Crystal; Symmetry; Case; experimental value; Functional; Remark; Result
LaDySi; Pnma, No. 62; -; -; r2SCAN; 4f moments left out; "largest site-resolved magnetic moment 0.41 Bohr magnetons; magnetic polarization J 0.25 T; magnitude of the spin polarisation of the Fermi-level density of states 7 %; magnetic energy difference ΔE = E_other − EFM (lowest-energy other order) 23 meV per magnetic atom"
Co2NiAl3; Cmcm, No. 63; -; -; r2SCAN; -; "mass density 6.16 g/cm3; formation energy with respect to competing phases 5 meV atom⁻¹; cohesive energy 4.73 eV/atom; density of states at the Fermi level 0.28 per eV per atom"
L21 Ru2FeSi; -; -; -; r2SCAN; -; lowest formation energy of an AB + BA antisite defect pair 0.77 eV
MoSe2, doped with 10^20.7 cm⁻³ Nb, grown at 900 °C with anion share 0.65; -; -; -; VASP (PBEsol with hybrid band edges); -; "log₁₀ of the hole density in cm⁻³ 20.70; log10 of the solubility limit in cm⁻³ 20.56; dopant chemical potential relative to saturation 0.0788 eV"
Li5HO2; Imm2, No. 44; -; -; r2SCAN; -; atomic volume 9.1 Å³/atom
BaPdAl; P6_3/mmc, No. 194; -; -; r2SCAN; -; atomic volume 28.1 Å³/atom
BN: monolayer hexagonal BN with 1 C and 1 O added, and 3 B removed, structure 629a8d; -; -; -; our DFT code (PBEsol); -; energy change from the start -4.56 eV
Tl2PdCl3F(120) surface; Amm2, No. 38; -; -; r2SCAN+rVV10; -; "electron affinity χ at the slab's level of theory 4.90 eV; ionization energy calculated with the slab's functional 5.94 eV"
LuZrSb; I4/mmm, No. 139; -; -; r2SCAN; the magnetic order is undecided; magnetization M 0.04 Bohr magnetons per atom
Y2ThTe3; P-6m2, No. 187; -; -; r2SCAN+rVV10; -; "largest site-resolved magnetic moment 0.03 Bohr magnetons; magnetic polarization J 0.02 T; magnitude of the spin polarisation of the Fermi-level density of states 2 %"
VNi5; C2/m, No. 12; -; -; r2SCAN; the magnetic order is undecided; magnetization M 0.29 Bohr magnetons per atom
Br/Si3/H slab at electron sheet density ns = 1.2×10¹³ cm⁻²; -; -; -; r2SCAN; -; "Stark shift ΔEg 31 meV; t_CET 1.46 nm"
GaAs with 10% GaP, doped with 10^16.2 cm⁻³ Mg, grown at 800 °C with anion share 0.5; -; -; -; VASP (PBEsol with hybrid band edges); -; "log₁₀ of the hole density in cm⁻³ 16.19; base-10 logarithm of the compensating charge per cubic centimeter 13.71; log10 of the solubility limit in cm⁻³ 18.55; dopant chemical potential relative to saturation -0.855 eV"
Ag11Sb; Cmcm; -; -; r2SCAN; -; magnetization M 0.00 Bohr magnetons per atom
TiCd; P4/nmm, No. 129; -; -; PBE; -; "mass density 6.94 g/cm3; formation energy with respect to competing phases -6 meV atom⁻¹; cohesive energy 3.08 eV/atom; density of states at the Fermi level 0.65 per eV per atom"
Rh3InC; Pm-3m, No. 221; -; -; r2SCAN; -; atomic volume 13.6 Å³/atom
GaSb:Be ([Be] = 10^19.62 cm⁻³, growth temperature 400 °C, anion share 0.45); -; -; -; our DFT code (r2SCAN); -; "log₁₀ of the hole density in cm⁻³ 19.62; dopant chemical potential relative to saturation -0.148 eV"
potassium vanadium trioxide (KVO3); Pbcm, No. 57; -; band gap 3.1 eV (powder, 295 K, diffuse reflectance); HSE06; -; calculated bandgap 4.65 eV
TlMoO2(PO4); Fddd, No. 70; -; volume 14.89 Å³/atom (diffraction); r2SCAN; -; atomic volume 15.0 Å³/atom
half-Heusler MgNiBi; F-43m; (100) surface, no spin; -; r2SCAN; -; γ_surf 1.09 J/m2
HF/trifluoroacetic acid at 120 °C and 10000 Pa; -; -; -; PySCF (B3LYP, small basis); the pressure is the additive's, beside 1,000 Pa of HF; "ETS with helper on nitride -0.44 eV; nitride etch rate via the additive pathway normalized to the total nitride etch rate 1; saddle point energy for additive-assisted oxide etching 0.11 eV; log₁₀(nitride etch rate, nm/min) 0.06; log10 selectivity towards nitride 6.53"
6 µm of 3C-BP, doped to 2e15 cm⁻³; -; -; -; Quantum ESPRESSO (PBE); -; "BV 300 V; critical electric field 0.617 MV/cm; field at which the electron ionization coefficient α equals 10⁴ cm⁻¹ 0.762 MV/cm; drift velocity of electrons at breakdown 1.34 10⁷ cm/s"
IrAs; P6_3/mmc, No. 194; -; -; PBE; -; atomic volume 16.9 Å³/atom
RuB; P63/mmc; (10-11) surface; -; PBE; -; γ_surf 2.16 J/m2
AlTeI; Pnnm, No. 58; -; -; r2SCAN+rVV10; -; magnetization M 0.00 Bohr magnetons per atom
dilithium metasilicate (Li2SiO3); Cmc2_1, No. 36; -; -; r2SCAN; -; "modulus of elasticity in shear 55 GPa; Young's modulus (Y) 135 GPa"
RaSrSbH; P4/nmm, No. 129; -; -; r2SCAN+rVV10; -; magnetization M 0.00 Bohr magnetons per atom
SrIr2Al2; I4/mmm, No. 139; nonmagnetic calculation; -; r2SCAN; -; ΔHf -0.75 eV/atom
osmium with successive overlayers of Co2, Re1 and Cu2 (strain −0.8%); -; -; -; PBEsol; -; stored elastic energy (magnetic layer + capping layer) 1.70 J/m2
BaSnSi3O9; P-6c2; neutral O vacancy, O-rich; -; r2SCAN; -; E_f 5.35 eV
solid solution of 40 mol% AlSb in GaSb, Zn-doped at a level of 10^19.5 cm⁻³, grown under hydrogen (10^−3 bar, 450 °C, anion share 0.5) and thermally annealed at 350 °C; -; -; -; VASP (PBEsol with hybrid band edges); -; "log₁₀ of the hole density in cm⁻³ 19.50; acceptor binding energy 0.0198 eV; log10 of the solubility limit in cm⁻³ 19.63; dopant chemical potential relative to saturation -0.0437 eV"
scandium(III) molybdate (Sc2Mo3O12); Pbcn, No. 60; -; -; r2SCAN; -; "mass density 3.06 g/cm3; formation energy with respect to competing phases -67 meV atom⁻¹; cohesive energy 6.14 eV/atom"